Simulation summary

[PET-OMATPES, in a cluster expansion on structures that the potential relaxed and DFT didn't] tetragonal Mo6ReMn [I4/mmm, tetragonal], pair: Mn Mo: share of antisites at 1000 K by a learned potential's cluster expansion = 85.7 %, ordering energy by a learned potential's cluster expansion = -16 meV per atom
[DFT-HSE06] monoclinic NaLaS4 [C2, monoclinic]: calculated least direct gap = 2.65 eV
[DFT-r2SCAN] cubic MgWRh6 [Fm-3m, cubic]: formation energy = -0.3 eV per atom
[DFT-r2SCAN] NaGaH3 [P21/c]: mean energy to give off all its H2 = 0.35 eV per molecule, mass that it can give off as H2 = 3.16 %
[DFT-HSE06] orthorhombic K2AuP [Cmcm, orthorhombic]: calculated band gap = 1.5 eV
[DFT-r2SCAN] Sr2CoFeO6 [P4/mmm]: density = 5.79 g/cm³, energy above competing phases = 37 meV/atom, cohesive energy = 5.13 eV/atom, states at Fermi level = 0.26 per eV per atom
[DFT-r2SCAN] tetragonal FeRu2O6 [P42/mnm, tetragonal]: density = 6.28 g/cm³, energy above competing phases = -8 meV/atom, cohesive energy = 5.10 eV/atom, states at Fermi level = 0.23 per eV per atom
[DFT-PBE] rhombohedral RbHoSe2 [R-3m, rhombohedral] (remark: 4f moments left out): magnetic moment = 0.0 μB per atom
[r²SCAN+U] TiO2-II [Pbcn]: bulk modulus = 231 GPa; vs expt.: bulk modulus 258 GPa (powder)
[derived from the RPA on formation and cohesion (on PBEsol's orbitals)] monoclinic ordered CuSe0.5S1.5 [Pm, monoclinic]: formation energy per S atom by the RPA = -0.29 eV
[DFT-r2SCAN] hexagonal Ca2Cu3GaSb [P63/mmc, hexagonal]: density = 5.22 g/cm³, energy above competing phases = 84 meV/atom, cohesive energy = 3.51 eV/atom, states at Fermi level = 0.33 per eV per atom
[DFT-r2SCAN] orthorhombic Cs4SrS3 [Cmc21, orthorhombic]: density = 3.75 g/cm³, energy above competing phases = 68 meV/atom, cohesive energy = 3.14 eV/atom
[DFT-r2SCAN] KRuF6 [R-3m]: volume = 15 Å³ per atom
[r²SCAN+U] FeMo2O7 [P63/m]: calculated band gap = 1.7 eV
[DFT-r2SCAN] hexagonal ZrBe5 [P6/mmm, hexagonal], no spin: density = 3.63 g/cm³, cohesive energy = 4.38 eV/atom, states at Fermi level = 0.27 per eV per atom; vs expt.: ZrBe5 (P6/mmm): density 3.598 g/cm³ (X-ray density)
[DFT-r2SCAN] tetragonal Ce2PtIn8 [P4/mmm, tetragonal]: density = 8.49 g/cm³, cohesive energy = 3.57 eV/atom, states at Fermi level = 0.51 per eV per atom